Calculated properties

| formula | symmetry | case | lab value | method | remark | result |
|---|---|---|---|---|---|---|
| Ge$_{2}$BiInS$_{5}$ | P3m1 | - | - | r2SCAN+rVV10 | - | density 5.145 g/cm^3; nearest-neighbor distance averaged over all atoms 2.597 angstrom; lattice parameter a 3.830 angstrom; c-axis length 31.98 angstrom; ⟨d$_{NN}$⟩ (Bi site, 6-fold coordination) 2.842 angstrom |
| IrRb$_{2}$F$_{6}$ | P$\bar{3}$m1 | - | - | r2SCAN | - | theoretical band gap 0.48 eV |
| ZnCdGe$_{4}$O$_{10}$ | Amm2 | - | - | PBEsol | - | theoretical lowest direct band-gap energy E$_{dir}$ 1.662 eV |
| Ga$_{2}$MgS$_{2}$Se$_{2}$ | C2 | +1.5% (001) biaxial strain | - | PBEsol | - | harmonic average of the effective mass of holes over crystal directions 0.496 m₀; energy difference ΔE with respect to the unstrained lattice 2.346 meV per atom; average in-plane stress (tensile positive) 1.158 GPa |
| cubic WO$_{3}$ | - | -1% (110) biaxial strain | - | PET-OMAD-S (machine-learned potential) | - | energy difference ΔE with respect to the unstrained lattice 3.776 meV per atom; average in-plane stress (tensile positive) -4.470 GPa |
| Bi$_{4}$MnZrCa$_{2}$ | P$\bar{4}$m2 | - | - | PET-OMat-S (machine-learned potential) | - | E$_{form}$ -0.35 eV atom⁻¹ |
| In$_{5}$BN$_{6}$ | P31m | - | - | GFN1-xTB (tight binding) | - | volume per atom 15.0 Å³ per atom |
| In$_{3}$BiSe$_{2}$Te$_{4}$ | Imm2 | - | - | PET-OMAD-S (machine-learned potential) | - | lowest zone-center optical phonon frequency (negative if imaginary) 25.22 cm-1 |
| Sn$_{2}$Co$_{3}$ | R$\bar{3}$m | +3% (0001) biaxial strain | - | PBE | doubtful | energy difference ΔE with respect to the unstrained lattice 19.56 meV per atom; average in-plane stress (tensile positive) 5.929 GPa |
| HfPtS4 | P2/m | -0.75% biaxial strain in the (100) plane | - | r2SCAN+D3(BJ) | - | theoretical band gap 0.96 eV |
| Ti2NBr | P-6m2 | +2% biaxial strain in the (0001) plane | - | PBEsol | - | density of states N(E) averaged over approximately E$_{F}$ ± 0.2 eV 0.606 states/eV per atom; mean magnitude of the group velocity on the Fermi surface 2.939 10⁵ m/s; energy difference ΔE with respect to the unstrained lattice 11.53 meV per atom; average in-plane stress (tensile positive) 6.772 GPa |
| Ag5CuSn2 | Pm | - | - | PET-OMat-S (machine-learned potential) | without LO-TO splitting | highest Γ-point phonon frequency 146 cm-1 |
| cubic TlBr | Pm$\bar{3}$m | lattice fixed to that of TlI | unstrained TlBr (Pm-3m): electron mass 0.52 m_e (polaron mass, low temperature, cyclotron resonance) | PBE | - | electron effective mass 0.24 m₀ |
| TiZrSr$_{2}$O$_{6}$ | Fm$\bar{3}$m | -1% (111) biaxial strain | - | revPBE | - | theoretical lowest direct band-gap energy E$_{dir}$ 2.422 eV |
| Ga$_{2}$B$_{2}$N$_{3}$As | Pmm2 | - | - | r2SCAN+rVV10 | - | volume per atom 14.2 Å³ per atom |
| Hg2PbP2 | P-4m2 | at 6 GPa | - | AM05 | - | theoretical band gap 0.00 eV |
| FeLaSrO$_{4}$ | Cmcm | - | - | PBE | - | volume per atom 13.6 Å³ per atom |
| Ni$_{2}$CoSi$_{6}$ | Immm | - | - | CHGNet 0.3.0 (machine-learned potential) | - | volume per atom 13.1 Å³ per atom |
| VTi$_{3}$Si$_{4}$ | Pmmm | - | - | PBE | - | E$_{form}$ -0.48 eV atom⁻¹ |
| Zr5HfCN5 | P3m1 | - | - | PBEsol | - | volume per atom 11.9 Å³ per atom |
| W$_{2}$K$_{3}$OBr$_{10}$ | I4/mmm | - | - | LAK | doubtful: it includes the strain energy of another functional's geometry | E$_{form}$ -1.37 eV atom⁻¹ |
| Ge$_{4}$SSe$_{3}$ | Pmc2$_{1}$ | - | - | HSE06@PBE | - | theoretical lowest direct band-gap energy E$_{dir}$ 1.496 eV |
| Mn$_{3}$LiKSe$_{6}$ | C2 | under 12 GPa | - | AM05 | - | magnetic moment per atom 0.09 μB/atom |
| Ag$_{4}$MgSb$_{2}$ | R$\bar{3}$m | - | - | vdW-DF-C09 | doubtful: it includes the strain energy of another functional's geometry | E$_{form}$ -0.02 eV atom⁻¹ |
| SnHf$_{3}$O$_{8}$ | P$\bar{4}$m2 | - | - | PBEsol | - | volume per atom 11.0 Å³ per atom |
| TiTa$_{3}$C$_{4}$ | Pmmm | - | - | PBE | - | lattice parameter a 3.143 angstrom; unit-cell parameter b 4.452 angstrom; c-axis length 6.284 angstrom; density 12.06 g/cm^3; nearest-neighbor distance averaged over all atoms 2.211 angstrom; shortest C–X distance (X in the first shell) 2.204 angstrom |
| Al$_{3}$Tl$_{3}$Zr$_{2}$ | P$\bar{4}$m2 | - | - | PET-OMAD-S (machine-learned potential) | - | volume per atom 20.2 Å³ per atom |
| Mo2SSe3 | - | sheet | - | HSE06 | doubtful | ionization potential (IP) 6.05 eV |
| TiSe$_{2}$ | - | two-dimensional structure, under an in-plane biaxial strain of -2% | - | r2SCAN | - | density of states N(E) averaged over approximately E$_{F}$ ± 0.2 eV 0.237 states/eV per atom; energy difference ΔE with respect to the unstrained lattice 10.21 meV per atom; average in-plane stress (tensile positive) -1.825 N/m |
| LaLuSc2O6 | I-42m | - | - | MACE-MPA-0 (machine-learned potential) | without LO-TO splitting | highest Γ-point phonon frequency 760 cm-1 |
| SnZnF$_{6}$ | Pm | -4.5% (100) biaxial strain | - | PBE | - | theoretical lowest direct band-gap energy E$_{dir}$ 1.987 eV |
| cubic SnCd$_{2}$O$_{4}$ | - | - | SnCd2O4 (Pbam): volume 12.51 Å³/atom (diffraction) | r2SCAN | - | volume per atom 13.9 Å³ per atom |